DFT results

formula, symmetry, system, measured, functional, remark, result
monoclinic SrB2O2F4, "P21/c, monoclinic", -, -, PBE, -, density 3.08 g/cm³; cohesive energy 5.85 eV/atom
tetragonal Mn4SiSe2, "I4/mmm, tetragonal", -, -, r2SCAN, -, largest atomic moment 3.96 μB; magnetisation 0.00 T; lead of parallel spins over the best other order -344 meV per magnetic atom
monoclinic RbKSn2 intermetallic, "C2/c, monoclinic", -, -, r2SCAN, -, volume 42.0 Å³ per atom
tetragonal lithium germanide LiGe, "P42/mmc, tetragonal", -, -, r2SCAN, -, formation energy -0.21 eV per atom
BaMn(CO3)2, R-3m, -, -, r2SCAN+U, -, formation energy -2.18 eV per atom
monoclinic Ba2Cr(BO3)2, "C2/m, monoclinic", -, -, r2SCAN, -, volume 13.8 Å³ per atom
rhombohedral BaPb(CO3)2, "R3m, rhombohedral", -, -, HSE06, -, theoretical least direct gap 4.86 eV
tetragonal lanthanum iron oxide LaFeO4, "I41/amd, tetragonal", -, -, PBE, -, largest atomic moment 1.89 μB; magnetisation 0.00 T; lead of parallel spins over the best other order -23 meV per magnetic atom
rhombohedral potassium manganese bromide K2Mn3Br8, "R-3m, rhombohedral", -, -, r2SCAN+U+rVV10, -, theoretical band gap 3.60 eV
Li2Ba2O3, I213, -, -, HSE06, -, net magnetic moment 0.00 μB per atom
tetragonal strontium nickel tantalum oxide Sr2NiTaO6, "I4/m, tetragonal", -, -, "a learned potential, on a structure that the potential relaxed and DFT didn't", -, "volume by a learned potential, on a structure that it relaxed and DFT didn't 11.86 Å³ per atom; formation energy by a learned potential, on a structure that it relaxed and DFT didn't -2.789 eV per atom; energy above rivals by a learned potential, on a structure that it relaxed and DFT didn't 34 meV per atom"
monoclinic Co2IrGa2 intermetallic, "P2/m, monoclinic", -, -, LDA, -, volume 11.9 Å³ per atom
CaAl2SiO6, Cc, -, "CaAl2SiO6 (clinopyroxene, C2/c): formation enthalpy = -3307 kJ/mol, or -3.4275 eV/atom (298 K)", r2SCAN, -, formation energy -3.25 eV per atom
hexagonal YZn9 intermetallic, "P6/mmm, hexagonal", spin-restricted, -, r2SCAN, -, volume 15.8 Å³ per atom
orthorhombic manganese chromium tungsten oxide MnCr2WO8, "Imm2, orthorhombic", -, -, r2SCAN+U, -, volume 10.1 Å³ per atom
AgInF4, C2/c, -, -, HSE06, -, theoretical band gap 2.96 eV
tetragonal silver praseodymium oxide Ag2PrO4, "I41/a, tetragonal", -, -, PBE, -, volume 13.9 Å³ per atom
cubic cesium potassium rhodium fluoride Cs2KRhF6, "Fm-3m, cubic", -, -, HSE06, -, theoretical band gap 4.64 eV
tetragonal Tl2AuSbSe4, "I-42m, tetragonal", -, -, "a learned potential, harmonic, on a structure that the potential relaxed and DFT didn't", -, "lowest optical phonon at Γ (negative if imaginary) by a learned potential -13 cm⁻¹; highest phonon at Γ without the LO shift by a learned potential 251 cm⁻¹; lowest phonon among the waves that double the cell (negative if imaginary) by a learned potential -17 cm⁻¹; most imaginary phonon (negative, or 0 if there is none) by a learned potential -17 cm⁻¹; top of the phonon spectrum by a learned potential 260 cm⁻¹"
tetragonal MnB2O4, "I-4, tetragonal", start: HSE06, -, DFT (HSE06), -, band gap of the HSE06 run from which G0W0 starts 5.85 eV
hexagonal lanthanum aluminum iodide La2Al2I, "P63/mmc, hexagonal", -, -, r2SCAN, -, bulk modulus 50 GPa
Co3InSnS2, R-3m, -, -, PBE, -, formation energy -0.34 eV per atom
trigonal Hf3Se2S4, "P3m1, trigonal", -, -, HSE06, -, theoretical least direct gap 2.23 eV
triclinic C3H2N2Cl12, "P1, triclinic", -, -, r2SCAN+D4, -, density 1.86 g/cm³
cubic vanadium oxide V2O5, "I213, cubic", -, V2O5 (Pmmn): volume = 12.65 Å³/atom (diffraction), PBE, -, volume 28.6 Å³ per atom
tetragonal TiNbV intermetallic, "P4/nmm, tetragonal", -, -, r2SCAN, -, largest atomic moment 1.69 μB; magnetisation 0.00 T; size of the spin polarisation at Fermi level 0.0 %; lead of parallel spins over the best other order -88 meV per magnetic atom
AgInGeS4, I-4, -, -, r2SCANh, -, theoretical least direct gap 2.65 eV; density 4.28 g/cm³; energy above competing phases 1 meV/atom
triclinic barium lanthanum iron oxide Ba3La2Fe3O12, "P1, triclinic", -, -, r2SCAN+U, the magnetic order is undecided, largest atomic moment 3.86 μB; magnetisation 0.24 T; lead of parallel spins over the best other order -4 meV per magnetic atom
Na6MgSe3S, P63mc, -, -, r2SCAN+rVV10, -, net magnetic moment 0.00 μB per atom
orthorhombic yttrium nickel aluminum silicide Y3Ni2Al2Si2, "Amm2, orthorhombic", -, -, r2SCAN, -, volume 18.2 Å³ per atom
cubic mercury cobalt sulfide HgCo2S4, "Fd-3m, cubic", -, -, PBE, -, net magnetic moment 0.00 μB per atom
tetragonal LiBS2, "I-42d, tetragonal", -, -, HSE06, -, theoretical least direct gap 3.33 eV